DFT results

At the rigid-ion Morse (force field) level, NiAs-type BaO (-1.6% uniaxial strain along [1-100]) shows an atomic volume of 20.8 A^3/atom.
According to MACE-MPA-0 (machine-learned potential), monoclinic InAl₃O₆ (space group Cm) has an atomic volume of 10.9 A^3/atom.
According to DFT-PBEsol, trigonal Ga₂AlPSb₂ (space group P3m1) (+2.25% biaxial strain in the (0001) plane) has an atomic volume of 26.8 A^3/atom.
At the PET-OMat-S (machine-learned potential) level, hexagonal RhCo (space group P6̄m2) (+3% biaxial strain in the (0001) plane) shows an atomic volume of 13.3 A^3/atom.
At the DFT-PBEsol level, trigonal NiCuAl₃ (space group P3m1) shows an atomic volume of 14.0 A^3/atom.
According to EAM (force field), tetragonal Pt₂Cu₃Al₅ (space group P4/mmm) (+1.5% biaxial strain in the (001) plane) (remark: doubtful: it relaxed to a cell whose proportions differ from the given one's by over 8%) has an atomic volume of 15.2 A^3/atom.
According to DFT-PBE, Na2SrSnO4 (space group P-6m2) (-1.6% uniaxial strain along [0001]) has an atomic volume of 16.4 A^3/atom.
According to DFT-PBE, orthorhombic In₂AlN₃ (space group Cmc2₁) (-2.4% biaxial strain in the (100) plane) has an atomic volume of 13.6 A^3/atom.
At the DFT-PBE level, trigonal W₄Cr₂CN (space group P3̄m1) (remark: doubtful) shows an atomic volume of 12.7 A^3/atom.
According to DFT (r2SCAN), ZrNbN2 (space group P-6m2) has an atomic volume of 11.4 A^3/atom.
At the PET-OMat-S (machine-learned potential) level, rhombohedral LaRuFe₂O₆ (space group R3) shows an atomic volume of 12.0 A^3/atom.
At the PBE+D3(BJ) level, ZnSn3O4 (space group P4mm) (at 6 GPa) shows an atomic volume of 14.8 A^3/atom.
At the rev-vdW-DF2 level, BiSbTe4 (space group P-6m2) shows an atomic volume of 34.2 A^3/atom.
At the DFT-PBEsol level, ZnCd3Te4 (space group P-43m) shows an atomic volume of 32.2 A^3/atom.
At the PET-OMAD-S+D3(BJ) (machine-learned potential) level, hexagonal Ga₂AlN₃ (space group P6₃mc) shows an atomic volume of 10.9 A^3/atom.
At the PET-OMat-S (machine-learned potential) level, tetragonal SrIn₂Ag (space group P4/mmm) (-1.5% uniaxial strain along [100]) shows an atomic volume of 26.4 A^3/atom.
At the DFT-PBEsol level, rhombohedral LiVF₃ (space group R3̄) (-1% biaxial strain in the (0001) plane) shows an atomic volume of 10.0 A^3/atom.
According to PET-MAD-S 1.6+D3(BJ) (machine-learned potential), Hg4Se3S (space group P-43m) (-1.2% biaxial strain in the (001) plane) has an atomic volume of 28.2 A^3/atom.
At the DFT-PBEsol level, gamma-TiCu (space group P4/nmm) (-0.75% uniaxial strain along [110]) shows an atomic volume of 13.8 A^3/atom. In experiments on unstrained TiCu (P4/nmm), the volume is 14.22 Å³/atom (diffraction).
According to PET-OMat-S (machine-learned potential), perovskite SrSnO₃ (space group Pnma) has an atomic volume of 13.8 A^3/atom. Experiment gives it a volume of 13.07 Å³/atom (diffraction).
At the DFT-PBE level, BeSO4 (space group F-43m) shows an atomic volume of 15.1 A^3/atom. In experiments on BeSO4 (I-4), the volume is 11.59 Å³/atom (diffraction).
According to PET-OMat-S (machine-learned potential), NiAs-type NiSe (at 5 GPa) has an atomic volume of 14.8 A^3/atom. In experiments on NiSe (P63/mmc) at ambient pressure, the volume is 15.51 Å³/atom (diffraction).
According to CHGNet 0.3.0 (machine-learned potential), tetragonal MnFe₂Ni (space group P4/mmm) (+2% uniaxial strain along [001]) has an atomic volume of 10.6 A^3/atom.
At the DFT-PBEsol level, Pt shows an atomic volume of 15.1 A^3/atom. In experiments on it, the volume is 15.09 Å³/atom (diffraction).